Relaxed structures from a DFT study of N on O's site in Nb2O5 (C2/c)

They can include metastable forms and reference structures, such as a clean host or a free molecule. Learned potentials proposed many of the starting structures, and made any amorphous part.

A periodic cell (NNb48O119, charge +6, atomic moments summing to 0.8 μB), relaxed in r2SCAN with forces of up to 0.23 eV/Å left:
168
Lattice="-12.7944 0 -0.0595 -3.5454 7.3394 -10.813 -3.5454 -7.3394 -10.813" pbc="T T T"
O -17.412 -0.343 -21.006
O -7.414 0.412 -20.275
O -10.239 -0.358 -19.638
O -12.82 0.379 -19.167
O -15.598 -0.251 -18.798
O -11.74 -2.049 -18.265
O -18.118 0.339 -18.33
Nb -6.311 -1.181 -17.625
Nb -9.922 -1.148 -17.6
Nb -16.317 1.246 -17.648
O -14.57 2.04 -17.596
O -8.113 -0.445 -17.525
Nb -12.809 1.261 -17.517
O -10.982 0.374 -16.97
O -17.395 -2.123 -16.941
O -17.461 2.773 -16.897
O -13.501 -0.291 -16.467
O -16.248 0.237 -16.14
O -7.181 -2.359 -16.024
O -9.915 -2.117 -16.04
O -9.917 2.733 -16.034
O -12.444 -2.796 -15.591
O -5.927 -0.187 -15.632
O -12.463 2.098 -15.572
Nb -16.832 3.89 -15.118
Nb -16.95 -1.292 -14.976
O -8.932 0.449 -15.009
O -8.846 -4.426 -14.928
Nb -10.653 -3.691 -14.91
O -15.218 -2.036 -14.88
Nb -13.437 -1.255 -14.894
Nb -10.71 1.242 -14.903
O -15.234 2.893 -14.946
Nb -13.447 3.718 -14.916
Nb -7.055 -3.844 -14.776
Nb -7.486 -0.652 -14.698
N -6.675 2.702 -14.646
O -11.684 -0.347 -14.254
O -11.66 4.545 -14.267
O -5.307 -2.708 -14.161
O -5.541 2.327 -14.223
O -7.674 2.757 -13.974
O -14.189 -4.609 -13.772
O -14.209 0.31 -13.795
O -14.215 5.2 -13.775
O -7.914 -2.195 -13.583
O -17.075 -0.182 -13.504
O -17.042 4.622 -13.456
O -17.068 -5.133 -13.436
O -10.658 -2.709 -13.378
O -10.623 2.161 -13.347
O -6.866 0.116 -12.992
O -6.788 -4.511 -12.857
O -13.167 -2.071 -12.881
O -13.15 2.834 -12.879
O -6.798 5.191 -12.897
Nb -14.239 1.31 -12.274
O -16.075 1.963 -12.264
O -9.52 4.377 -12.296
Nb -11.37 -6.06 -12.198
O -9.558 -5.353 -12.196
Nb -14.176 -3.646 -12.234
Nb -4.925 -3.603 -12.157
O -15.964 -2.87 -12.199
Nb -11.404 -1.178 -12.198
O -9.58 -0.475 -12.167
Nb -5.016 1.152 -12.157
Nb -11.376 3.747 -12.247
Nb -4.947 6.146 -12.208
Nb -14.184 6.195 -12.226
Nb -7.805 -6.09 -12.139
Nb -7.925 -1.32 -11.761
Nb -7.758 3.877 -11.849
O -12.411 0.385 -11.582
O -6.055 2.73 -11.578
O -12.369 5.277 -11.571
O -12.388 -4.515 -11.546
O -5.999 -2.123 -11.437
O -14.938 -0.26 -11.154
O -14.92 -5.149 -11.06
O -8.516 2.125 -11.103
O -14.901 4.632 -11.08
O -8.598 -2.867 -10.955
O -8.509 7.027 -11.047
O -11.345 -7.046 -10.667
O -4.95 -4.649 -10.653
O -11.362 -2.156 -10.659
O -11.325 2.786 -10.681
O -5.01 5.102 -10.692
O -4.961 0.228 -10.623
O -13.87 -2.779 -10.182
O -13.875 2.092 -10.228
O -7.487 -5.295 -10.143
O -7.483 -0.36 -10.091
O -7.523 4.549 -10.1
Nb -14.908 -1.219 -9.618
Nb -12.033 1.262 -9.605
Nb -14.85 3.642 -9.556
Nb -5.621 -6.165 -9.485
Nb -14.895 -6.147 -9.537
O -10.316 -4.473 -9.459
Nb -12.103 -3.67 -9.497
O -10.276 0.475 -9.526
Nb -8.531 1.295 -9.461
O -3.842 2.861 -9.458
O -10.279 5.361 -9.503
Nb -12.067 6.089 -9.522
O -3.858 -2.028 -9.421
Nb -5.637 -1.327 -9.399
Nb -5.567 3.62 -9.434
Nb -8.566 6.236 -9.39
Nb -8.54 -3.875 -9.325
O -13.07 -0.341 -8.898
O -6.678 2.108 -8.85
O -13.104 4.553 -8.863
O -13.114 -5.216 -8.834
O -6.682 -2.836 -8.785
O -9.192 -2.169 -8.352
O -2.808 0.304 -8.382
O -9.226 2.781 -8.37
O -2.864 5.115 -8.284
O -2.836 -4.661 -8.234
O -12.064 -2.685 -7.956
O -12.065 2.164 -8.009
O -5.666 -5.189 -7.936
O -5.645 -0.281 -7.909
O -5.635 4.628 -7.924
O -14.566 -2.011 -7.562
O -8.17 0.393 -7.476
O -14.572 2.804 -7.495
O -8.199 -4.534 -7.408
Nb -12.663 -0.966 -7.003
Nb -2.664 -3.491 -6.85
Nb -6.315 -3.644 -6.767
Nb -9.1 -1.189 -6.824
O -10.923 -0.378 -6.804
Nb -6.369 1.303 -6.786
Nb -2.817 1.261 -6.835
O -4.579 2.027 -6.785
Nb -12.779 3.67 -6.826
Nb -9.221 3.755 -6.787
O -11.007 4.449 -6.821
O -4.521 -3.013 -6.675
O -7.38 -2.08 -6.152
O -13.771 0.413 -6.198
O -7.404 2.839 -6.15
O -9.934 -2.696 -5.66
O -3.485 -0.293 -5.651
O -9.925 2.182 -5.665
O -12.773 -2.016 -5.35
O -12.758 2.721 -5.277
O -6.366 0.314 -5.248
O -8.879 -0.352 -4.764
O -2.511 2.122 -4.781
O -2.571 -2.882 -4.736
O -5.31 -1.984 -4.115
Nb -7.088 -1.206 -4.093
Nb -3.587 -1.168 -4.055
O -11.69 0.457 -4.084
Nb -13.448 1.168 -4.123
Nb -9.893 1.205 -4.129
O -1.724 -0.37 -3.422
O -8.118 2.098 -3.444
O -4.255 0.314 -2.93
O -7.076 -0.271 -2.539
O -9.604 0.375 -2.062
O -12.438 -0.452 -1.409
O -2.438 0.327 -0.724

A periodic cell (NNb20O49, charge +6, atomic moments summing to 0.8 μB), relaxed in r2SCAN with forces of up to 1.35 eV/Å left:
70
Lattice="6.3972 -7.3394 0.0298 -7.8231 -2.4465 5.3619 -4.9713 -7.3394 -5.4214" pbc="T T T"
Nb -3.736 -11.145 -4.204
Nb -0.671 -13.47 -4.069
O -5.318 -6.949 -4.122
Nb -3.664 -6.019 -3.978
O -1.593 -10.112 -3.51
O -1.72 -15.094 -3.424
O -4.178 -9.582 -3.067
O 2.115 -11.919 -2.828
O -7.176 -10.146 -2.592
O -0.63 -7.6 -2.487
O -0.705 -12.624 -2.439
O -3.208 -11.883 -2.141
O 3.165 -9.263 -2.074
O -3.178 -7.018 -2.094
Nb -1.438 -10.837 -1.799
Nb -4.184 -8.577 -1.529
Nb -7.728 -8.494 -1.469
O -5.96 -7.827 -1.483
Nb -4.218 -13.43 -1.422
O -6.015 -12.717 -1.402
Nb 2.259 -10.736 -1.372
O 0.373 -10.409 -1.315
Nb -1.418 -6.095 -1.325
O 0.382 -5.401 -1.31
Nb 2.113 -6.26 -1.154
O -2.368 -14.28 -0.752
O -8.787 -11.822 -0.702
O -2.371 -9.516 -0.741
O 3.985 -7.025 -0.652
O -2.668 -4.645 -0.703
O -4.943 -10.072 -0.349
O 1.422 -7.836 -0.281
O 1.431 -2.787 -0.302
O -4.889 -14.909 -0.178
O -1.545 -2.305 0.125
O -7.78 -14.383 0.219
O -7.759 -9.417 0.151
O -1.36 -7.095 0.197
O -1.022 -11.777 0.479
O -3.839 -7.772 0.464
O -3.755 -12.516 0.564
O -4.069 -2.949 0.64
O -10.333 -10.099 0.682
O 2.422 -5.344 0.704
N -0.075 -11.39 1.126
O -6.686 -6.785 1.124
Nb -4.747 -10.957 1.208
O -0.499 -4.535 1.223
Nb -8.288 -10.91 1.281
Nb -2.041 -8.601 1.306
Nb -8.606 -6.311 1.297
O -6.562 -11.645 1.426
O -0.297 -9.377 1.426
Nb 1.507 -8.591 1.444
Nb -2.341 -3.881 1.364
Nb -4.939 -6.977 1.753
O -3.068 -10.167 1.953
O -9.536 -7.76 2.006
O -3.457 -5.388 2.02
O -6.038 -4.515 2.125
O -5.407 -8.952 2.308
O 0.678 -7.08 2.448
O -2.332 -7.608 2.822
O -8.575 -5.229 2.778
O -4.652 -2.136 3.341
O -4.773 -6.913 3.667
O -0.986 -10.299 4.026
Nb -2.776 -11.022 4.078
Nb -2.827 -6.054 4.089
Nb -5.601 -3.474 4.398

A periodic cell (NNb20O49, charge +5), relaxed in r2SCAN with forces of up to 0.23 eV/Å left:
70
Lattice="6.3972 -7.3394 0.0298 -7.8231 -2.4465 5.3619 -4.9713 -7.3394 -5.4214" pbc="T T T"
Nb -3.753 -11.097 -3.98
Nb -3.47 -6.213 -4.02
Nb -0.682 -13.581 -3.948
O -5.275 -6.85 -3.873
O -1.801 -10.209 -3.421
O -1.807 -15.062 -3.342
O -4.338 -9.545 -2.924
O 2.585 -11.812 -2.811
O -7.285 -10.08 -2.67
O -0.777 -12.549 -2.454
O -0.538 -7.9 -2.306
N -2.744 -3.863 -2.346
O -3.368 -11.919 -2.042
O 3.293 -9.796 -2.034
O -3.174 -7.041 -2.02
Nb -1.315 -6.278 -1.45
Nb 1.455 -9.159 -1.41
Nb -4.296 -8.501 -1.39
O -6.075 -7.8 -1.362
O 0.415 -5.393 -1.423
Nb -4.273 -13.567 -1.307
Nb -1.658 -11.143 -1.307
O 0.133 -10.372 -1.271
Nb -7.808 -8.591 -1.275
O -6.018 -12.69 -1.213
O -2.379 -4.471 -1.103
Nb 2.144 -6.071 -1.046
O -2.488 -14.406 -0.66
O -8.825 -11.955 -0.702
O -2.556 -9.46 -0.643
O 3.962 -6.987 -0.577
O -5.008 -15.043 -0.202
O -5.081 -10.062 -0.247
O 1.375 -2.855 -0.191
O 1.217 -7.695 -0.128
O -1.455 -2.111 0.123
O -7.822 -14.441 0.228
O -1.533 -12.033 0.24
O -7.758 -9.664 0.196
O -1.512 -6.999 0.229
O 2.247 -9.923 0.422
O -4.076 -7.673 0.619
O -3.942 -12.602 0.668
O -10.29 -10.238 0.727
O 2.376 -5.337 0.762
Nb -2.302 -3.606 1.16
Nb -8.566 -11.21 1.332
Nb -4.899 -11.016 1.251
Nb -2.17 -8.568 1.264
O -6.778 -6.776 1.266
O -0.541 -4.432 1.26
O -0.429 -9.314 1.42
Nb -8.662 -6.172 1.474
Nb -5.002 -6.31 1.625
O -6.688 -11.838 1.698
Nb 1.378 -8.707 1.731
O -3.343 -5.175 1.671
O -9.35 -7.998 1.906
O -3.241 -10.134 2.033
O 0.609 -7.015 2.457
O -5.703 -4.554 2.455
O -2.256 -7.581 2.843
O -5.663 -9.917 2.892
O -8.344 -5.029 2.877
O -4.73 -7.022 3.376
O -4.72 -2.126 3.46
Nb -2.67 -10.854 4.023
Nb -2.743 -6.157 4.124
Nb -5.685 -3.84 4.133
O -0.961 -10.142 4.231

A periodic cell (NNb20O49, charge +6, atomic moments summing to 0.8 μB), relaxed in r2SCAN with forces of up to 0.69 eV/Å left:
70
Lattice="6.3972 -7.3394 0.0298 -7.8231 -2.4465 5.3619 -4.9713 -7.3394 -5.4214" pbc="T T T"
Nb -0.668 -13.586 -3.959
Nb -3.733 -11.092 -3.997
Nb -3.453 -6.267 -4.047
O -5.267 -6.872 -3.904
O -1.794 -10.205 -3.436
O -1.798 -15.059 -3.329
O -4.327 -9.539 -2.941
O 2.393 -11.843 -2.705
O -7.256 -10.071 -2.627
O -0.764 -12.56 -2.461
O -0.509 -7.899 -2.312
N -3.108 -3.921 -2.069
O -3.357 -11.912 -2.049
O 3.193 -9.873 -1.98
O -3.156 -7.038 -2.042
Nb -1.298 -6.313 -1.483
O 0.414 -5.382 -1.468
Nb 1.391 -9.082 -1.374
Nb -4.28 -8.516 -1.4
O -6.053 -7.805 -1.367
Nb -4.275 -13.539 -1.286
Nb -1.645 -11.136 -1.345
O 0.137 -10.373 -1.316
Nb -7.785 -8.585 -1.275
O -6.01 -12.659 -1.193
Nb 2.148 -6.05 -1.057
O -2.526 -4.489 -1.002
O -2.468 -14.388 -0.663
O -8.812 -11.956 -0.708
O -2.533 -9.452 -0.656
O 3.963 -7.009 -0.59
O -5.006 -15.018 -0.171
O -5.051 -10.072 -0.245
O 1.38 -2.854 -0.208
O 1.189 -7.625 -0.099
O -1.46 -2.122 0.119
O -7.804 -14.449 0.227
O -1.482 -11.985 0.236
O -7.769 -9.634 0.221
O -1.495 -6.991 0.204
O 2.222 -9.871 0.429
O -4.036 -7.673 0.601
O -3.922 -12.623 0.695
O -10.283 -10.236 0.708
O 2.397 -5.325 0.748
Nb -4.875 -11.046 1.241
O -6.684 -6.805 1.181
Nb -2.262 -3.573 1.193
Nb -8.523 -11.242 1.281
Nb -2.15 -8.581 1.25
O -0.535 -4.429 1.265
O -0.419 -9.306 1.405
Nb -8.495 -6.192 1.356
Nb -4.905 -6.307 1.622
O -6.692 -11.834 1.664
O -3.318 -5.157 1.701
Nb 1.386 -8.676 1.753
O -9.45 -7.841 1.95
O -3.226 -10.152 2.035
O -5.727 -4.576 2.432
O 0.597 -7.003 2.488
O -2.235 -7.571 2.828
O -5.645 -9.934 2.903
O -8.499 -5.138 2.857
O -4.7 -7.012 3.377
O -4.71 -2.134 3.464
Nb -2.672 -10.871 4.003
Nb -2.712 -6.174 4.121
Nb -5.666 -3.852 4.096
O -0.967 -10.178 4.185

A periodic cell (NNb48O119, charge +6, atomic moments summing to 0.8 μB), relaxed in r2SCAN with forces of up to 0.15 eV/Å left:
168
Lattice="-12.7944 0 -0.0595 -3.5454 7.3394 -10.813 -3.5454 -7.3394 -10.813" pbc="T T T"
O -17.411 -0.384 -21.016
O -7.379 0.51 -20.226
O -10.221 -0.391 -19.655
O -12.767 0.233 -19.158
O -15.567 -0.378 -18.783
O -11.706 -2.107 -18.263
O -18.133 0.369 -18.323
Nb -16.24 1.079 -17.758
Nb -9.924 -1.2 -17.585
Nb -6.374 -1.19 -17.61
O -8.141 -0.46 -17.62
Nb -12.806 1.141 -17.586
O -14.548 1.986 -17.622
O -17.471 2.916 -17.27
O -17.331 -2.064 -16.963
O -10.958 0.352 -16.941
O -7.051 -2.73 -16.417
O -13.504 -0.338 -16.447
O -16.366 0.335 -16.101
O -9.91 -2.17 -16.044
O -9.934 2.725 -15.97
O -12.431 -2.835 -15.566
O -6.102 -0.318 -15.591
O -12.461 2.063 -15.556
Nb -17.121 3.76 -15.089
Nb -17.03 -1.244 -14.956
O -8.8 0.547 -14.985
O -15.385 2.959 -14.998
Nb -13.545 3.588 -14.951
O -8.817 -4.416 -14.876
Nb -10.615 -3.722 -14.885
O -15.276 -1.982 -14.888
Nb -13.459 -1.322 -14.886
Nb -10.662 1.149 -14.893
Nb -7.068 -3.633 -14.834
Nb -7.015 0.998 -14.526
O -5.429 2.206 -14.546
O -11.657 -0.401 -14.254
O -5.251 -2.761 -14.203
O -11.684 4.507 -14.247
O -14.196 -4.615 -13.778
O -14.175 0.283 -13.786
O -7.817 2.758 -13.787
O -14.199 5.16 -13.805
O -7.767 -2.106 -13.707
O -17.153 4.646 -13.512
O -17.009 -5.135 -13.406
O -10.61 -2.733 -13.351
O -17.118 -0.172 -13.444
O -10.655 2.109 -13.338
O -13.146 -2.097 -12.871
O -13.172 2.822 -12.919
O -6.747 -4.498 -12.82
O -6.778 0.362 -12.765
O -6.804 5.242 -12.802
Nb -14.121 1.278 -12.266
Nb -11.323 3.711 -12.282
Nb -14.161 6.146 -12.276
Nb -11.35 -6.083 -12.182
Nb -7.782 -6.019 -12.157
O -9.564 -5.336 -12.156
Nb -14.182 -3.666 -12.231
Nb -4.91 -3.65 -12.152
O -15.948 -2.87 -12.165
Nb -11.347 -1.207 -12.21
O -9.545 -0.463 -12.172
O -15.925 2.024 -12.228
O -9.554 4.407 -12.2
Nb -7.803 3.568 -12.147
Nb -4.909 6.179 -12.14
Nb -7.844 -1.328 -12.041
Nb -4.834 1.229 -12.046
O -12.407 0.33 -11.55
O -5.954 2.752 -11.569
O -12.361 5.249 -11.561
O -12.371 -4.523 -11.539
O -5.927 -2.084 -11.457
O -14.994 -0.275 -11.129
O -14.891 4.606 -11.122
O -8.467 7.042 -11.053
O -14.889 -5.143 -11.018
O -8.536 -2.813 -11.035
O -8.496 2.084 -11.044
O -11.317 -2.183 -10.668
O -11.355 2.729 -10.699
O -4.929 5.132 -10.65
O -11.351 -7.072 -10.646
O -4.934 -4.618 -10.604
O -4.855 0.256 -10.52
O -13.853 -2.782 -10.19
O -13.88 2.062 -10.183
O -7.453 4.478 -10.158
O -7.465 -5.276 -10.119
O -7.418 -0.402 -10.093
Nb -14.79 -1.218 -9.632
Nb -12.041 1.269 -9.555
Nb -14.903 3.643 -9.586
Nb -11.993 5.968 -9.598
Nb -14.801 -6.221 -9.539
Nb -5.626 -6.182 -9.468
O -10.284 -4.494 -9.483
Nb -12.029 -3.71 -9.53
O -10.281 0.44 -9.489
O -3.867 2.868 -9.502
Nb -5.655 3.605 -9.456
O -10.242 5.299 -9.511
Nb -8.427 6.062 -9.527
Nb -8.512 -3.797 -9.439
Nb -5.677 -1.326 -9.438
Nb -8.504 1.151 -9.44
O -3.816 -1.97 -9.163
O -13.033 -5.298 -8.9
O -13.064 4.505 -8.877
O -6.702 -2.838 -8.831
O -13.134 -0.361 -8.835
O -6.641 2.014 -8.83
O -9.207 -2.187 -8.349
O -9.171 2.693 -8.333
O -2.799 5.155 -8.327
O -15.423 -4.433 -8.153
O -12.052 -2.665 -8.014
O -12.054 2.167 -7.977
O -5.68 -5.234 -7.898
O -2.774 -0.066 -7.934
O -5.644 4.586 -7.932
O -5.466 -0.488 -7.747
O -8.25 -4.574 -7.46
N -14.489 -3.846 -7.53
O -14.568 -2.452 -7.489
O -8.096 0.305 -7.474
O -14.576 2.805 -7.532
Nb -12.603 -1.065 -6.869
O -4.551 1.969 -6.852
Nb -6.523 -3.801 -6.758
O -4.76 -3 -6.762
Nb -3.584 -1.611 -6.824
Nb -9.114 -1.255 -6.786
O -10.897 -0.371 -6.754
Nb -6.375 1.246 -6.769
Nb -12.728 3.749 -6.813
Nb -9.166 3.701 -6.795
O -10.956 4.436 -6.789
Nb -2.756 1.45 -6.618
O -7.413 -2.131 -6.118
O -13.806 0.317 -6.112
O -7.361 2.789 -6.127
O -9.949 -2.743 -5.661
O -9.895 2.153 -5.655
O -3.749 -0.221 -5.538
O -12.783 -2.137 -5.382
O -12.792 2.707 -5.317
O -6.399 0.279 -5.233
O -2.704 -2.469 -5.029
O -8.888 -0.379 -4.748
O -2.51 2.08 -4.737
Nb -7.141 -1.257 -4.052
O -11.682 0.439 -4.083
Nb -13.438 1.159 -4.099
Nb -9.886 1.192 -4.112
O -5.327 -1.96 -4.045
Nb -3.584 -1.281 -3.738
O -1.743 -0.316 -3.353
O -8.105 2.078 -3.424
O -4.293 0.393 -2.933
O -7.09 -0.297 -2.508
O -9.598 0.36 -2.057
O -12.399 -0.447 -1.397
O -2.414 0.354 -0.692

A periodic cell (NNb20O49, charge +7), relaxed in HSE06 with forces of up to 0.44 eV/Å left:
70
Lattice="6.3972 -7.3394 0.0298 -7.8231 -2.4465 5.3619 -4.9713 -7.3394 -5.4214" pbc="T T T"
Nb -3.405 -6.345 -4.068
Nb -3.72 -11.083 -3.973
Nb -0.653 -13.601 -3.94
O -5.243 -6.806 -3.914
O -1.741 -10.178 -3.433
O -1.79 -15.044 -3.315
O -4.266 -9.564 -2.876
O 2.337 -11.835 -2.669
O -7.269 -10.078 -2.651
O -0.776 -12.546 -2.516
O -0.465 -7.942 -2.332
O -3.144 -7.076 -2.08
O -3.318 -11.927 -2.048
O 3.058 -9.948 -1.944
N -3.357 -3.924 -1.913
Nb -1.24 -6.435 -1.592
O 0.441 -5.466 -1.481
Nb -1.623 -11.112 -1.356
Nb -4.26 -8.53 -1.386
O -6.042 -7.917 -1.377
O 0.142 -10.354 -1.336
Nb 1.306 -8.995 -1.322
Nb -7.799 -8.582 -1.272
Nb -4.235 -13.518 -1.243
O -6.001 -12.781 -1.209
O -2.641 -4.448 -1.07
Nb 2.163 -6.036 -1.034
O -8.772 -12.008 -0.695
O -2.443 -14.408 -0.624
O -2.529 -9.468 -0.646
O 3.985 -7.009 -0.573
O -5.009 -10.071 -0.186
O -4.913 -15.007 -0.074
O 1.176 -7.579 -0.076
O 1.435 -2.835 -0.129
O -1.532 -2.149 0.039
O -1.532 -6.997 0.101
O -7.79 -14.491 0.202
O -1.516 -11.998 0.168
O -7.801 -9.635 0.166
O 2.157 -9.79 0.439
O -4.046 -7.65 0.588
O -3.934 -12.585 0.712
O -10.253 -10.258 0.679
O 2.402 -5.311 0.715
Nb -8.473 -11.326 1.188
Nb -2.138 -8.533 1.212
O -6.671 -6.692 1.213
Nb -2.242 -3.541 1.213
Nb -4.836 -11.01 1.266
Nb -8.489 -6.165 1.344
O -0.51 -4.339 1.28
O -0.427 -9.193 1.409
O -3.394 -5.07 1.52
O -6.689 -11.773 1.611
Nb -4.878 -6.304 1.612
Nb 1.398 -8.651 1.776
O -9.485 -7.8 2.008
O -3.218 -10.118 2.052
O -5.697 -4.628 2.548
O 0.649 -7.019 2.597
O -2.257 -7.528 2.755
O -8.603 -5.122 2.799
O -5.614 -9.995 2.983
O -4.688 -7.036 3.341
O -4.705 -2.162 3.427
Nb -2.684 -10.841 4.006
Nb -2.693 -6.246 4.137
Nb -5.66 -3.859 4.128
O -7.374 -2.924 4.16

A periodic cell (NNb20O49, charge +6, net moment 1 μB), relaxed in HSE06 with forces of up to 0.55 eV/Å left:
70
Lattice="6.3972 -7.3394 0.0298 -7.8231 -2.4465 5.3619 -4.9713 -7.3394 -5.4214" pbc="T T T"
O -5.284 -6.805 -4.081
Nb -3.532 -6.04 -4.091
Nb -0.656 -13.542 -4.04
Nb -3.425 -10.972 -4.034
O -1.749 -15.018 -3.382
O -1.71 -10.105 -3.436
O -4.238 -9.525 -2.908
O 2.126 -11.928 -2.84
O -7.059 -9.952 -2.685
O -0.742 -7.563 -2.656
O -0.739 -12.48 -2.613
O -3.248 -11.891 -2.064
O 3.136 -9.358 -2.115
O -3.223 -6.992 -2.108
Nb -4.288 -13.311 -1.365
O -6.1 -12.779 -1.422
Nb -1.364 -10.991 -1.39
Nb 2.288 -10.877 -1.437
Nb -7.77 -8.452 -1.421
Nb -4.174 -8.486 -1.449
O -5.996 -7.825 -1.375
Nb -1.453 -6.064 -1.437
O 0.351 -5.498 -1.299
O 0.443 -10.473 -1.246
Nb 2.012 -6.33 -0.926
O -2.498 -14.33 -0.765
O -8.876 -11.946 -0.789
O -2.487 -9.476 -0.728
O 3.98 -7.011 -0.67
O -2.559 -4.567 -0.701
O -4.972 -14.889 -0.192
O 1.449 -2.759 -0.206
O 1.526 -7.911 -0.111
O -7.879 -14.447 0.044
O -7.846 -9.537 0.033
O -1.402 -7.102 0.025
O -1.584 -2.143 0.006
O -1.459 -11.984 0.082
O -5.074 -9.66 0.148
O -3.995 -12.489 0.547
O -10.353 -10.109 0.523
O -3.853 -7.55 0.531
O 2.429 -5.29 0.675
O -4.177 -3.214 0.852
Nb -8.463 -11.009 1.249
Nb -2.078 -8.548 1.198
O -6.87 -6.935 1.204
Nb -8.573 -6.108 1.22
Nb -1.871 -3.525 1.23
O -6.712 -11.711 1.31
Nb -4.955 -11.059 1.331
O -0.246 -4.376 1.338
O -0.371 -9.311 1.38
N -4.444 -4.396 1.547
Nb -5.345 -7.888 1.573
Nb 1.304 -8.519 1.696
O -9.605 -7.62 1.944
O -3.323 -4.937 1.941
O -3.194 -10.028 2.023
O -5.454 -4.43 2.298
O 0.62 -7.021 2.492
O -5.773 -9.475 2.577
O -2.208 -7.5 2.665
O -8.595 -5.099 2.694
O -4.772 -7.222 3.233
O -4.658 -2.116 3.334
Nb -2.791 -10.839 3.875
O -1.006 -10.341 3.999
Nb -2.899 -6.181 3.985
Nb -5.625 -3.628 4.263

A periodic cell (NNb20O49, charge +5), relaxed in HSE06 with forces of up to 0.22 eV/Å left:
70
Lattice="6.3972 -7.3394 0.0298 -7.8231 -2.4465 5.3619 -4.9713 -7.3394 -5.4214" pbc="T T T"
Nb -0.673 -13.523 -4.092
Nb -3.536 -10.976 -4.08
O -5.315 -6.802 -4.046
Nb -3.58 -5.957 -4.006
O -1.719 -14.99 -3.402
O -1.743 -10.096 -3.406
O -4.275 -9.507 -2.918
O 2.139 -11.922 -2.763
O -7.055 -9.917 -2.662
O -0.74 -12.476 -2.629
O -0.748 -7.57 -2.6
O -3.256 -11.909 -2.076
O 3.131 -9.339 -2.063
O -3.224 -6.991 -2.08
Nb -4.24 -13.424 -1.453
O -6.085 -12.776 -1.416
Nb -1.4 -11.048 -1.414
Nb -7.773 -8.484 -1.392
Nb -4.086 -8.533 -1.441
Nb -1.459 -6.059 -1.377
Nb 2.255 -10.808 -1.319
O 0.332 -5.423 -1.332
O 0.409 -10.466 -1.235
Nb 2.09 -6.043 -1.11
O -5.949 -7.873 -1.047
O -2.48 -14.36 -0.761
O -8.864 -11.901 -0.712
O -2.476 -9.477 -0.74
O 3.976 -6.999 -0.69
O -2.572 -4.568 -0.658
O -4.974 -14.898 -0.163
O 1.443 -7.698 -0.2
O 1.455 -2.73 -0.189
O -7.894 -14.433 0
O -1.405 -2.11 0.037
O -1.494 -11.993 0.085
O -5.026 -9.811 0.092
O -7.837 -9.504 0.092
O -1.414 -7.096 0.061
O -3.997 -12.543 0.588
O -10.35 -10.083 0.6
O -3.83 -7.636 0.567
O 2.42 -5.236 0.634
O -3.929 -2.758 0.605
Nb -5.495 -8.065 1.233
Nb -2.006 -3.459 1.202
O -6.734 -11.752 1.334
Nb -8.5 -11.053 1.326
O -0.314 -9.275 1.341
Nb -2.059 -8.584 1.273
O -6.911 -6.888 1.27
Nb -8.611 -6.099 1.271
O -0.351 -4.342 1.296
Nb -4.961 -11.155 1.368
Nb 1.455 -8.576 1.364
N -4.617 -4.907 1.55
O -3.16 -10.063 2.013
O -9.603 -7.626 1.974
O -3.398 -4.982 2.042
O -5.469 -4.628 2.35
O -5.815 -9.483 2.47
O 0.717 -7.084 2.5
O -2.194 -7.513 2.708
O -8.61 -5.09 2.741
O -4.843 -7.278 3.079
O -4.623 -2.15 3.328
Nb -2.743 -10.817 3.91
O -0.959 -10.302 3.973
Nb -2.84 -6.098 3.969
Nb -5.541 -3.479 4.305

A periodic cell (NNb20O49, charge +4, net moment 1 μB), relaxed in HSE06 with forces of up to 0.37 eV/Å left:
70
Lattice="6.3972 -7.3394 0.0298 -7.8231 -2.4465 5.3619 -4.9713 -7.3394 -5.4214" pbc="T T T"
Nb -3.522 -11.017 -4.072
O -5.299 -6.822 -4.074
Nb -0.674 -13.533 -4.047
Nb -3.567 -6.012 -4.047
O -1.75 -15.028 -3.426
O -1.707 -10.113 -3.427
O -4.234 -9.507 -2.99
O 2.154 -11.929 -2.799
O -7.093 -9.96 -2.685
O -0.742 -12.519 -2.59
O -0.751 -7.552 -2.605
O -3.249 -11.896 -2.098
O 3.134 -9.303 -2.08
O -3.224 -6.994 -2.084
Nb -4.249 -13.423 -1.469
Nb -4.206 -8.532 -1.495
O -6.077 -12.808 -1.438
Nb -1.414 -10.993 -1.41
Nb 2.263 -10.785 -1.394
Nb -7.79 -8.471 -1.39
O -5.992 -7.859 -1.393
Nb -1.481 -6.066 -1.409
O 0.41 -10.456 -1.273
O 0.344 -5.462 -1.33
Nb 2.024 -6.255 -1.01
O -2.505 -14.333 -0.772
O -2.429 -9.443 -0.754
O -8.826 -11.906 -0.7
O 3.973 -7.014 -0.69
O -2.593 -4.581 -0.696
O -4.968 -14.909 -0.183
O -4.95 -10.026 -0.245
O 1.42 -7.778 -0.17
O 1.477 -2.744 -0.19
O -1.47 -2.156 0.021
O -7.833 -14.438 0.121
O -1.497 -11.957 0.088
O -7.842 -9.518 0.051
O -1.459 -7.072 0.075
O -3.932 -7.741 0.51
O -4.002 -12.531 0.598
O -10.345 -10.095 0.558
O -3.982 -2.833 0.609
O 2.42 -5.297 0.67
O -6.925 -6.883 1.13
Nb -4.903 -10.976 1.241
Nb -2.062 -8.584 1.233
Nb -8.673 -6.073 1.233
Nb -2.061 -3.554 1.241
Nb -8.487 -11.031 1.306
O -0.347 -4.345 1.289
O -6.698 -11.598 1.392
O -0.325 -9.294 1.377
Nb 1.462 -8.708 1.497
Nb -5.265 -7.353 1.703
N -4.63 -5.223 1.75
O -3.154 -10.087 1.955
O -9.595 -7.63 1.96
O -3.345 -5.023 2.062
O -5.6 -9.15 2.412
O -5.455 -4.529 2.443
O 0.703 -7.088 2.482
O -2.297 -7.548 2.688
O -8.601 -5.122 2.738
O -4.632 -2.101 3.336
O -4.766 -7.023 3.51
Nb -2.793 -10.881 3.933
O -0.986 -10.337 3.983
Nb -2.858 -6.123 4.071
Nb -5.602 -3.568 4.248
